Calculated properties

r2SCAN predicts that a random alloy of LaLuxRh1−xO3 (x = 0.75) (space group Pnma) has an atomic volume of 14.1 Å3/atom.
r2SCAN+rVV10 gives a random alloy of SrMg2Sb0.476As1.524 (space group P-3m1) an atomic volume of 26.0 Å3/atom.
r2SCAN+rVV10 gives Cu2TiS3 (space group P21/m) an atomic volume of 17.9 Å3/atom.
r2SCAN+U predicts that Ti3O5 (space group P2/c) has an atomic volume of 10.9 Å3/atom. In experiments on Ti3O5 (P2/c), the volume is 10.72 Å³/atom (150 K, diffraction).
r2SCAN gives Cu2GeSeS2 (space group Imm2) an atomic volume of 19.3 Å3/atom.
r2SCAN+rVV10 predicts that a random alloy of NbSeS (space group P63/mmc) has an atomic volume of 21.1 Å3/atom.
r2SCAN gives a random alloy of Nb0.5V1.5CAs (space group P63/mmc) an atomic volume of 12.5 Å3/atom.
r2SCAN predicts that CrN (space group Cmcm) has an atomic volume of 8.8 Å3/atom. Experimentally, CrN (Fm-3m) has a volume of 8.92 Å³/atom (diffraction).
r2SCAN predicts that Sc2Te (space group Pnma) has an atomic volume of 23.7 Å3/atom.
r2SCAN gives a random alloy of MgMoxCr1−xO4 (x = 0.5) (space group C2/m) an atomic volume of 12.9 Å3/atom.
r2SCAN gives ordered Ga0.25Al0.75N (space group Pm) an atomic volume of 10.7 Å3/atom.
r2SCAN+rVV10 predicts that γ-InSe has an atomic volume of 29.4 Å3/atom.
r2SCAN+U predicts that NASICON-type MnTi4(PO4)6 has an atomic volume of 12.8 Å3/atom.
r2SCAN gives BaZr2F10 (space group C2/c) an atomic volume of 15.4 Å3/atom. As measured, it has a volume of 14.96 Å³/atom (diffraction).
r2SCAN gives a random alloy of MgxV1−xS (x = 0.938) (space group Fm-3m) an atomic volume of 17.5 Å3/atom.
r2SCAN predicts that Ba2HfO4 (space group I4/mmm) has an atomic volume of 16.7 Å3/atom.